1. Mn-Pd-Pt compound Mn4PdPt (Amm2), lattice fixed to that of Mn4PdNi: r²SCAN (remark: doubtful) electronic density of states near the Fermi level (within about 0.2 eV) 0.735 states/eV per atom, spin polarization ratio near the Fermi energy 13.17 %, maximum site-projected spin moment 2.606 μ_B
2. Co-In-Al compound CoInAl2 (Cmcm): MACE-MPA-0 (machine-learned potential) (remark: doubtful: it relaxed to a cell whose proportions differ from the given one's by over 8%) Hill shear modulus 34.93 GPa, Young's modulus E in the Hill approximation 93.92 GPa, ν (Hill average) 0.344, polycrystalline longitudinal sound velocity 4.985 km s⁻¹, aggregate shear-wave velocity V_S 2.428 km s⁻¹, Θ_D (elastic) 322.6 K
3. C10H10Cl4N2Pt (C2/m), under 1.5 GPa pressure: r²SCAN+rVV10 theoretical direct gap E_g,dir 1.109 eV
4. K2In2IBr5 (P1): HSE06 theoretical direct gap E_g,dir 2.538 eV, Hill shear modulus 4.71 GPa, Young's modulus E in the Hill approximation 12.61 GPa, ν (Hill average) 0.337, polycrystalline longitudinal sound velocity 2.321 km s⁻¹, aggregate shear-wave velocity V_S 1.150 km s⁻¹
5. WMo2TiSe8 (P3m1), +2.4% uniaxial strain along [11-20]: r²SCAN+D3(BJ) volume 21.1 Å3/atom
6. Li2BeSiTe4 (I-42m): MACE-MPA-0 (machine-learned potential) ΔH_f -0.48 eV per atom
7. Sc2SeTe2 (R3m), biaxially strained by -2.4% in the (0001) plane: HSE06 theoretical direct gap E_g,dir 1.692 eV
8. Ti2ZrSe2Te4 (P3m1), -1.6% biaxial strain in the (0001) plane: rVV10 volume 27.6 Å3/atom
9. RuTi2O6 (P312), on the lattice of TaTi2O6: r²SCAN theoretical band gap 0.00 eV
10. Hf-Fe compound HfFe2 (Fd-3m), tetrahedral spin order: HSE06 maximum site-projected spin moment 2.599 μ_B
11. CaCuSbTe3 (P21/m): PBEsol (remark: doubtful) orientationally averaged effective hole mass (harmonic average) 0.614 m_e
12. TiMnO3 (R3c): CHGNet 0.3.0 (machine-learned potential) (remark: not the ground state) volume 11.1 Å3/atom; vs measured: TiMnO3 (R-3): volume 10.89 Å³/atom (diffraction)
13. Pd-Au-Bi compound PdAuBi2 (P-3m1), under 2 GPa pressure: WC electronic density of states near the Fermi level (within about 0.2 eV) 0.434 states/eV per atom, ⟨v_F⟩ 7.350 10⁵ m/s, Hill shear modulus 23.82 GPa, Young's modulus E in the Hill approximation 66.36 GPa, c11 128.9 GPa, c12 101.7 GPa
14. tungsten (W) (I4/mmm): r²SCAN volume 16.3 Å3/atom; vs measured: W (Im-3m): volume 15.85 Å³/atom (298 K, diffraction)
15. Pu3Pb (P4mm): HSE12s theoretical band gap 0.00 eV
16. PbZn5Se6 (lead zinc selenide) (P3m1): HSE06@PBE theoretical band gap 1.32 eV
17. C5As4 (R3c): r²SCAN+D3(BJ) density 2.944 g/cc, mean nearest-neighbor separation 1.565 angstrom, cell parameter a 10.08 angstrom, c 13.84 angstrom, mean first-shell distance at the As site 1.667 angstrom
18. BaAgN (barium silver nitride) (C2/c): HSE06 theoretical direct gap E_g,dir 1.163 eV
19. Ga2In3PAs4 (Cm): r²SCAN orientationally averaged effective hole mass (harmonic average) 0.084 m_e
20. Ge7C (P-43m): LDA ν (Hill average) 0.222, calculated Vickers hardness (empirical relation) 9.153 GPa, polycrystalline longitudinal sound velocity 5.442 km s⁻¹, aggregate shear-wave velocity V_S 3.253 km s⁻¹, Θ_D (elastic) 402.6 K
21. FePdP (iron palladium phosphide) (P4/nmm): r²SCAN volume 12.7 Å3/atom
22. Fe2Ba2OSe2Br2 (I4/mmm): r²SCAN ΔH_f -1.52 eV per atom
23. KBa2BiO5 (Immm), -1% biaxial strain in the (010) plane: LAK volume 19.1 Å3/atom
24. Li5PTe (P4/mmm): MACE-MPA-0 (machine-learned potential) K_0 40 GPa
25. Ca2Pd3O5 (Cmmm), at 15 GPa: PET-MAD-S 1.6 (machine-learned potential) volume 11.3 Å3/atom
26. LaAg6Si2 (lanthanum silver silicide) (P4/mmm): SCAN+rVV10 volume 18.3 Å3/atom
27. TaNb3S5Te3 (P3m1): SCAN+rVV10 volume 22.1 Å3/atom
28. Nb2RuPd3Si4 (niobium ruthenium palladium silicide) (P-4m2), under 15 GPa pressure: LDA (VWN) electronic density of states near the Fermi level (within about 0.2 eV) 0.523 states/eV per atom
29. YZn2O6 (P-31m): TASK optical reflectance for 589 nm light 57.93 %, refractive index n (λ = 589 nm) 1.381, 589 nm extinction coefficient 2.731, refractive index n (λ = 193 nm) 1.245, 193 nm extinction coefficient 0.131
30. C4H16B5NO11 (P1), biaxially strained by +0.75% in the (001) plane: r²SCAN+D3(BJ) (remark: doubtful: the cell isn't fully relaxed) theoretical direct gap E_g,dir 6.137 eV
31. Mn-Pd-Pt compound MnPd4Pt (C2/m): PBEsol+SOC net spin moment 0.00 Bohr magnetons per atom
32. xenon (Xe) (Fm-3m): LDA orientationally averaged effective hole mass (harmonic average) 1.007 m_e, Hill shear modulus 3.17 GPa, Young's modulus E in the Hill approximation 8.14 GPa, c11 8.82 GPa, c12 4.93 GPa